Computed values

## CaCs2H5Na (#107)
r2SCAN+U ΔSCF, scaled to measurement results
estimated energy of Ce³⁺'s lowest 4f-5d absorption: 2.47 eV

## Sr3Ga2O6 (I4/mmm)
r2SCAN results
volume: 13.6 Å³ per atom

## Li2ZnSnSe2S2 (P21)
HSE06 results
calculated least direct gap: 2.86 eV
calculated band gap with spin-orbit coupling: 2.78 eV

## AsFe2 (#38)
r2SCAN results
largest atomic moment: 2.93 μB
magnetisation: 0.00 T
size of the spin polarisation at Fermi level: 0.00 %
lead of parallel spins over the best other order: -26 meV per magnetic atom
experiment: AsFe2 (P4/nmm): ordered moment = 2.05 μB (for Fe, on the Fe site with the larger moment)

## Al4C4Th (#87)
r2SCAN results
bulk modulus: 172 GPa

## Fe2O4Zn (#148)
HSE06 results
largest atomic moment: 3.77 μB
magnetisation: 0.00 T
lead of parallel spins over the best other order: -262 meV per magnetic atom
experiment: Fe2O4Zn (Fd-3m): ordered moment = 3 μB (single crystal, for Fe, 6 K, single-crystal neutron diffraction); Fe2O4Zn (spinel, Fd-3m): saturation magnetisation = 0.319 T (film, nanostructure, sputtered, annealed 200 C in air, nanocrystalline, cation-disordered, field in plane)

## Ca3(BO3)2 (R-3c), gap: HSE06, wavelength: 589, thickness: 500
r2SCAN with independent particles and HSE06's gap, at long wavelengths results
long-wave refractive index by independent particles: 1.71
long-wave birefringence by independent particles: 0.091

## CaH2 (#164)
HSE06+D3 results
volume: 14.1 Å³ per atom
experiment: CaH2 (Pnma): volume = 12.23 Å³/atom (293 K, diffraction)